With rVV10, we obtain for Pb5SnS5Te (P3m1) (under biaxial strain of -2% in the (11-20) plane) a mean atomic volume of 28.6 Å^3/atom.

Calculations on LuCoH6 (R-3m) with LDA yield a mean atomic volume of 6.5 Å^3/atom.

With AM05, we obtain for ZrRuFeSi (Imm2) a mean atomic volume of 13.6 Å^3/atom.

Calculations on 2H-aluminum monophosphide (external pressure of 1 GPa) with r²SCAN yield a mean atomic volume of 20.3 Å^3/atom.

Calculations on CuNb2Sb3 (P-4m2) (uniaxial [001] strain of +1.5%) with TM yield a mean atomic volume of 19.4 Å^3/atom.

Calculations on NbSn2 (I4/mcm) with GGA-PBEsol yield a mean atomic volume of 21.9 Å^3/atom. Measurements on NbSn2 (Fddd) find a volume of 22.12 Å³/atom (diffraction).

With CHGNet 0.3.0 (machine-learned potential), we obtain for Rh2O3(II)-type diindium trioxide (uniaxial [010] strain of +0.75%) a mean atomic volume of 12.9 Å^3/atom. Experimentally, unstrained In2O3 (R-3c) has a volume of 12.61 Å³/atom (diffraction).

With r²SCAN, we obtain for LuTiGe (P4/nmm) a mean atomic volume of 19.8 Å^3/atom.